With SevenNet-0 (machine-learned potential), we obtain for NiMo (P-6m2) a ΔHf of 0.01 eV per atom. With DFT (PBEsol), we obtain for TiHf2Si6 (C222) a mean atomic volume of 15.2 A^3/atom. With PET-OMat-S+D3(BJ) (machine-learned potential), we obtain for InSb3Se2Te4 (Pm) a mean atomic volume of 29.2 A^3/atom. As measured, NiSi (Pnma) has a volume of 12.09 Å³/atom (diffraction). Calculations on MnP-type NiSi with DFT (PBEsol) yield a mean atomic volume of 11.8 A^3/atom.